With HSE06 with spin-orbit coupling where it matters, at 300 K, we obtain for Al₂Be₂MgN₄ (P3̄m1) a conduction-band DOS effective mass from HSE06 of 1.85 mₑ.
Calculations on Ba₂Br₂FH₄Na₂Rb (I4/mmm) with r2SCAN yield a net magnetic moment μ of 0.00 μ_B/atom.
Calculations on AgBe6Au11O24 (P-1) with r2SCAN+rVV10 yield an E_form of -0.99 eV/atom.
Calculations on MgTe₄Y₂ (R3̄m) with r2SCAN+rVV10 yield a cell volume per atom of 32.1 Å^3/atom.
When Zn2Mo3O8 (P63mc) is measured, the band gap is 1.75 eV (polar hexagonal A2Mo3O8 (kamiokite type), single crystal, optical transmittance). With HSE06, we obtain for Zn2Mo3O8 (P63mc) a computed energy band gap of 2.92 eV.
With r2SCAN+rVV10, we obtain for the (11-1) surface of Se7S2 (C2) a surface energy γ of 0.21 J/m2.
Calculations on the (011) surface of BaSiS3 (Pnma) with r2SCAN yield a surface energy γ of 0.33 J/m2.
With r2SCAN, we obtain for Cd₂HoNaO₄ (Cmmm) (remark: 4f levels left out) a computed energy band gap of 1.10 eV.
With r2SCAN, we obtain for BrMo₃S₃(011̄2) (R3̄) a surface energy γ of 0.46 J/m2.
With HSE06, we obtain for LaBO₃ (lanthanum orthoborate) (R3̄c) a computed energy band gap of 6.31 eV.
With PBEsol, we obtain for AgBa₆S₅(011̄2) (P3̄m1) a surface energy γ of 0.50 J/m2.
Calculations on cubic rubidium niobate(211) with r2SCAN+rVV10 yield an E_vac − E_VBM of 6.16 eV.
Calculations on In₂O₅Si (Pnnm) with r2SCAN yield a bulk elastic modulus of 114 GPa.
With r2SCAN+rVV10, we obtain for CsN₄O₂Pa₃ (C2/m) an E_form of -2.35 eV/atom.
With r2SCAN, we obtain for Pd₆SiSr₂ (R3̄m) a net magnetic moment μ of 0.00 μ_B/atom.
Calculations on Cs3CuTi2O6 (P1) with r2SCAN yield a cell volume per atom of 23.4 Å^3/atom.
Calculations on N₈Na₂TaW₅(010) (Pmmn) with RPBE yield a RPBE ΔE_ads(*O) of -0.55 eV.
Calculations on PdIn11W12O48 (Cm) with r2SCAN+U yield an E_form of -2.02 eV/atom.
Calculations on the (010) surface of VGaGe (Fdd2) with r2SCAN yield a surface energy γ of 1.57 J/m2.
Calculations on cation-ordered wurtzite N₄WZn₃(010) with r2SCAN yield a surface energy γ of 0.98 J/m2.
With r2SCAN, we obtain for CTa₃(101̄1) (P6₃/mmc) a surface energy γ of 2.63 J/m2.
Calculations on As₂CoFe₄Se₂ (Cm) with r2SCAN yield a maximum on-site magnetic moment of 3.07 Bohr magnetons, a μ0M of 1.04 T, a magnitude of the spin polarization at the Fermi level of 57 % and a lowest energy among non-FM spin configurations, referenced to FM of 14 meV per magnetic atom.
With HSE06, we obtain for O₁₂P₄W (I4̄) a computed smallest direct gap of 2.25 eV and a bandgap calculated with spin–orbit coupling (SOC) of 2.01 eV.
Calculations on Ba5In2Hf2O11F2 (I4/mmm) with r2SCAN yield a mass density of 7.14 g cm⁻³ and a cohesive energy of 5.94 eV/atom.
With r2SCAN, we obtain for C₂WY(101) (Pnma) a surface energy γ of 1.90 J/m2.
When Ba2O3Pd (Immm) is measured, the volume is 17.39 Å³/atom (diffraction). With r2SCAN+rVV10, we obtain for Ba₂O₃Pd (Immm) a cell volume per atom of 17.3 Å^3/atom.
With r2SCAN, we obtain for MoO3 (R3c) an energy of the self-trapped electron level below the conduction band edge of 0.83 eV and an energy gain on self-trapping of an excess electron of 0.08 eV.
With HSE06, we obtain for Sr₂NF (strontium nitride fluoride) (R3̄m) a computed energy band gap of 2.66 eV.
Calculations on KNiO₉P₃ (R3) with r2SCAN+U+rVV10 yield a mass density of 2.76 g cm⁻³ and an energy above the lowest-energy combination of other phases of -4 meV/atom.
With HSE06, we obtain for Ag₂Cl₆Sn (R3̄) a computed smallest direct gap of 3.30 eV.
With LDA, we obtain for rock-salt tantalum monocarbide a net magnetic moment μ of 0.00 μ_B/atom.
Calculations on MnO₆Ti₂ (C2/m) with r2SCAN+U yield a cell volume per atom of 11.1 Å^3/atom.